Au3 Bi1 Se4 [I-42m, no. 121]
functional: DFT (PBEsol)
elastic constant C33: 70.79 GPa
elastic constant C44: 14.08 GPa
highest zone-centre vibration of the computed cell: 176.1 cm⁻¹
Poisson's ratio (Hill average): 0.436
longitudinal speed of sound in a polycrystal: 3.023 km/s
transverse speed of sound in a polycrystal: 1.019 km/s

Cu1 Hf1 Pd1 Pt1 [I-4m2, no. 119]
functional: DFT (r2SCAN)
remark: without LO-TO splitting
top optical phonon: 184 cm-1

Ca5 Nb1 O6 [C2/m, no. 12], +1.2% uniaxial strain along [100]
functional: DFT (PBEsol)
longest distance from Ca to its first shell of neighbours: 2.457 Å
mean transverse strain: -0.298 %

Mg2CdZn2Se5 [R3m]
functional: DFT (PBEsol)
mean electron mass: 0.12 m_e

Hf1 N1 O2 Sc1 [I212121, no. 24]
functional: hybrid DFT (HSE06)
volume: 12 Å³/atom

Ge1 Pt1 Si1 Zr1 [Pmn21, no. 31]
functional: DFT (PBEsol)
bulk modulus: 103 GPa

TaNi5Al4 [P4/mmm]
functional: PET-OMat-S (machine-learned potential)
volume: 12 Å³/atom

Ti3ZnAl2 [P4/mmm]
functional: DFT (PBEsol)
volume: 15 Å³/atom

Fe1 Ir7 [Fm-3m, no. 225], at 5 GPa
functional: HISS
remark: not the ground state
net moment: 0.7 μB/atom

Au2 Mg1 Mn1 N2 Ni4 [I4/mmm, no. 139]
functional: MACE-MPA-0 (machine-learned potential)
remark: not the ground state
shear modulus (Hill average): 61.59 GPa
Young's modulus (Hill average): 162.3 GPa
highest zone-centre vibration of the computed cell: 530.7 cm⁻¹
energy of mixing from MgNi2AuN and MnNi2AuN in the P4/mmm structure: -3.505 meV/atom
Poisson's ratio (Hill average): 0.318
longitudinal speed of sound in a polycrystal: 4.760 km/s

ordered Nb0.5Ta0.5Mo2 [P3m1, no. 156]
functional: DFT (PBEsol)
resistivity times mean free path, ρλ (in the basal plane): 7.122 10⁻¹⁶ Ω m²
resistivity times mean free path, ρλ (along c): 8.582 10⁻¹⁶ Ω m²
Poisson's ratio (Hill average): 0.320
longitudinal speed of sound in a polycrystal: 5.848 km/s
transverse speed of sound in a polycrystal: 3.008 km/s
elastic Debye temperature: 398.2 K

As4 Pt4 Zr3 [I-42m, no. 121]
functional: DFT (r2SCAN)
energy of formation: -0.9 eV/atom

CaNiAu [Imma]
functional: DFT (PBEsol)
volume: 18 Å³/atom

Hf3ZrGeSi [C2]
functional: rev-vdW-DF2
volume: 19 Å³/atom

wolframite-type nickel tungstate, -1.5% biaxial strain in the (100) plane
functional: hybrid DFT (HSE06)
remark: not the ground state
volume: 11 Å³/atom
experimental value: unstrained NiWO4 (P2/c): volume 10.65 Å³/atom (diffraction)

Li2 Si1 [R-3m, no. 166]
functional: MACE-MPA-0 (machine-learned potential)
volume: 17 Å³/atom